DFT results

MgAgSb [I-4c2, #120], temperature: 300 by Boltzmann equation in PET-MAD, on a structure that the potential relaxed and DFT didn't -> mean frequency-normalised phonon linewidth at room temperature from MLIP-based Boltzmann transport 10.74 %
orthorhombic LaTiO3 [Pnma, #62] by r²SCAN+U -> atomic volume 12.6 Å3/atom [expt.: volume 12.52 Å³/atom (diffraction)]
B6TeO12 [R-3] by DFT-r2SCAN -> enthalpy of formation -2.15 eV/atom
FeSb2(001) [Pnnm, #58] by DFT-r2SCAN -> surface energy σ 0.95 J m⁻²
CsIr2As2 [I4/mmm, #139] by DFT-r2SCAN -> atomic volume 24.1 Å3/atom
Ni2CrMoO8 [Amm2] by DFT-r2SCAN -> total magnetic moment per atom 0.00 μ_B/atom
Sb3AsO6 [P213] by DFT-HSE06 -> computed energy gap 4.95 eV
MgBeSiO4 [Pnma, #62], temperature: 300 by DFT-HSE06 -> lattice thermal conductivity (LTC) along the highest-LTC direction, HSE06-BTE, 300 K 29.73 W m⁻¹ K⁻¹, HSE06-BTE average κ_lat at room temperature with no isotope scattering 24.69 W m⁻¹ K⁻¹, proportion of heat-carrying phonon scattering due to 4-phonon interactions at room temperature (Peierls-Boltzmann equation, HSE06 hybrid functional) 2.0 %, mean free path above which phonons carry half of the heat at room temperature (Boltzmann transport, HSE06) 53.8 nm, a-axis lattice thermal conductivity at room temperature (BTE, HSE06) 15.69 W m⁻¹ K⁻¹, lattice thermal conductivity along the b axis at room temperature from the Boltzmann transport equation with HSE06 29.73 W m⁻¹ K⁻¹
CsW3Br3Cl4 [R3, #146] by DFT-r2SCAN -> shear modulus G 4 GPa, elastic modulus (E) 10 GPa
KBaBiWO6 [Cm, #8] by DFT-r2SCAN -> crystallographic density D_x 7.22 g/cm^3, cohesive energy per atom 5.30 eV/atom
Ni2AlSi3 [R3m] by DFT-r2SCAN -> line resistivity at 8 nm linewidth and 300 K (square cross-section, r2SCAN with any spin-orbit coupling correction) 18.1 uOhm cm, electron transport relaxation time τ_tr at room temperature (Drude model, r2SCAN, incl. any SOC correction) 25.1 fs, phonon-limited resistivity at 77 K from the Ziman formula (r2SCAN, including any spin-orbit correction) 0.44 uOhm cm, unscreened plasma frequency (r2SCAN, spin-orbit corrected where applicable) 5.90 eV, (1/ρ)(dρ/dT) of the phonon-limited resistivity at room temperature in r2SCAN with any SOC correction 0.425 % per K, maximum-to-minimum directional resistivity ratio from r2SCAN with any spin-orbit coupling correction 1.16
Ba3Sc4O9 [R-3, #148] by DFT-r2SCAN -> computed energy gap 4.10 eV